crystal; space group; system; functional; remark; result; lab value
titanium dioxide-II; Pbcn; (120) face; r²SCAN; -; surface energy 1.2 J/m²; TiO2 (rutile, P42/mnm): mean surface energy = 2.2 J/m² (anhydrous surface)
Ta2ReOs; Fm-3m; -; r²SCAN; -; "mass density 19.12 g cm⁻³; energy above the convex hull of competing phases 28 meV/atom; cohesive energy per atom 8.32 eV atom⁻¹; electronic density of states at the Fermi level N(E_F) 0.61 per eV per atom"; -
AgAlTe2; I-42d; -; r²SCAN; -; mean atomic volume 31 A^3/atom; volume = 29.31 Å³/atom (diffraction)
Pd5Al6; P-3m1; -; r²SCAN; -; theoretical E_gap 0.0 eV; -
Nb3Si; I-4; (101) face; r²SCAN; -; surface energy 2.5 J/m²; -
Ti4Sb2O11; C2/c; -; HSE06; -; theoretical E_gap 3.4 eV; -
InIrO4; P2/c; (11-1) face; r²SCAN+rVV10; -; workfunction 5.8 eV; -
TiNb2Te6; C2/m; -; vdW-DF3-opt2; -; "mass density 7.06 g cm⁻³; energy above the convex hull of competing phases 25 meV/atom; electronic density of states at the Fermi level N(E_F) 0.68 per eV per atom"; -
La2Ni2Te; P6_3/mmc; -; r²SCAN+rVV10; -; "surface energy weighted by Wulff facet area fractions 1.00 J/m²; flatness of the Wulff construction 1.063; elongation of the equilibrium morphology 1; Wulff shape sphericity Ψ 0.96; ΔE_f (5 nm particle) -0.672 eV atom⁻¹"; -
scandium pyrogermanate (Sc2Ge2O7); Fd-3m; -; the study of doping limits (r²SCAN, against HSE06's band edges); -; "E_C − E_F at the n-type doping limit 1.69 eV; p-type Fermi-level pinning energy above the valence-band maximum 1.53 eV"; -
CeRhAl4Si2; P4/mmm; -; r²SCAN; -; mean atomic volume 18 A^3/atom; -
BiMg3Cr8F48; P1; -; r²SCAN+U+rVV10; -; theoretical E_gap 0.1 eV; -
Hg3TeSe2; Imm2; -; r²SCAN; -; "mass density 7.82 g cm⁻³; energy above the convex hull of competing phases 10 meV/atom; cohesive energy per atom 1.68 eV atom⁻¹; electronic density of states at the Fermi level N(E_F) 0.01 per eV per atom"; -
CaMg7Cd24Te32; Fmm2; -; HSEsol; -; theoretical E_gap 1.8 eV; -
LiMnFeO4; Imma; -; r²SCAN+U; -; "rigidity modulus 73 GPa; elastic modulus (E) 186 GPa"; -
Y2Ir; Pnma; (001) face; r²SCAN; on (001), next to Ir and Y; "r2SCAN activation energy for dissociation of adsorbed N2 1.19 eV; DFT-r2SCAN energy of side-by-side N2 dissociation products -1.64 eV"; -